Calculated properties

Compound; Symmetry; System; Functional; Mean atomic volume [A^3/atom]; experiment
HfSe₄Ti; #141; -; r²SCAN; 25.8; -
NiAs-type CrSb; #194; spin polarization neglected; PBE; 18.6; CrSb (P63/mmc): volume = 19.88 Å³/atom (diffraction)
MgO₂Zn; #156; [0001] axis strained uniaxially by +1%; PBE; 12.4; -
hexagonal Rb₃Sb; -; +1.2% (0001) biaxial strain; PBEsol; 48.6; -
1T-Se₂Sn; #164; -0.5% (0001) biaxial strain; PBE+D3(BJ); 25.5; unstrained Se2Sn (P-3m1): volume = 25.73 Å³/atom (diffraction)
ZnMn2S4; Fd-3m; -; PBEsol; 16.3; -
Ba₂O₆SnTi; #123; -1% (001) biaxial strain; PET-MAD-S 1.6 (machine-learned potential); 13.3; -
CdCoO₃; #148; -; SevenNet-l3i5 (machine-learned potential); 11.2; -
rock-salt HNa; -; -; r²SCAN; 13.8; volume = 14.53 Å³/atom (diffraction)
GaAlN2; P3m1; -; r²SCAN; 10.9; -
A15 GeTa₃; -; -; rSCAN; 17.1; -
SSn₂Te; #12; -; PET-OMat-S (machine-learned potential); 28.8; -
pyrite-type O₂Ru; -; -; SevenNet-0 (machine-learned potential); 9.8; O2Ru (P42/mnm): volume = 10.45 Å³/atom (diffraction)
As₂S₄Sn; #62; -; PBE; 23.5; -
nantokite (ClCu); -; [001] axis strained uniaxially by -1%; PBE+D4; 19.4; unstrained ClCu (F-43m): volume = 19.90 Å³/atom (diffraction)
CdO; #136; -; PBEsol; 17.1; CdO (Fm-3m): volume = 12.94 Å³/atom (diffraction)
CrB-type BV; #63; +0.75% (001) biaxial strain; PET-OMat-S (machine-learned potential); 9.2; unstrained BV (Cmcm): volume = 9.16 Å³/atom (295 K, diffraction)
Cu₂Si; #194; P = 6 GPa; PBEsol; 11.8; -
Mo₂N₅Zr₃; #166; -0.5% (0001) biaxial strain; PET-MAD-S 1.6 (machine-learned potential); 11.2; -
InCu7O4; P2/m; +2% uniaxial strain along [001]; PBEsol; 13.8; -
B1 PbS; -; P = 3 GPa; rSCAN; 25.2; PbS (Fm-3m) at ambient pressure: volume = 25.86 Å³/atom (120 K, diffraction)
Hg2SeTe; P4/mmm; -; LDA; 24.3; -
FePdSi4; R-3m; -1.5% biaxial strain in the (0001) plane; PET-OMAD-S (machine-learned potential); 13.9; -
β1-HV₂; -; +1% (001) biaxial strain; PBE; 9.8; -